DFT results

BaCr2O4 in P21/m
functional: r²SCAN+rVV10
ΔEf: -2.66 eV/atom

L12 TiPd3
functional: r²SCAN
shear modulus G: 93 GPa
modulus of elasticity: 241 GPa

YHf3N4 in P63/mmc, oxygen in an interstitial position (O_i)
functional: PBEsol
binding energy of an extra oxygen atom to the host lattice: 1.61 eV
relaxation volume of one O interstitial: 11.1 Å^3
ΔM_tot of the cell on adding one O atom: 0.00 μB

YIn(AsO4)2 in I-4m2
functional: HSE06
calculated minimum vertical gap between the valence and conduction bands: 4.50 eV

cubic Laves phase HfFe2
functional: r²SCAN
total magnetic moment per atom: 1.23 μ_B/atom
experiment: net moment 1.12 μB/atom (at 4.2 K)

WSi15C16 in I-43m
functional: r²SCANh
maximum on-site magnetic moment: 0.79 μB
magnetic polarization J: 0.00 T

MnSi2 in P4/mmm
functional: OFR2
ΔEf: -0.30 eV/atom

In3AsSe6 in Cm
functional: HSE06
calculated VBM–CBM gap: 1.27 eV

(110)-oriented Co2TiGe surface in Fm-3m
functional: r²SCAN
surface energy σ: 2.20 J/m2

Mg2Ga2Se3S2 in P-3m1
functional: r²SCAN
ΔEf: -1.14 eV/atom

BaCd2O3 in Pmmn
functional: HSE06
minimum vertical separation between the two lowest conduction bands near the CBM (HSE06, up to 5 eV): 1.75 eV

ScRu2 in P63/mmc
functional: r²SCAN+rVV10
bulk modulus: 211 GPa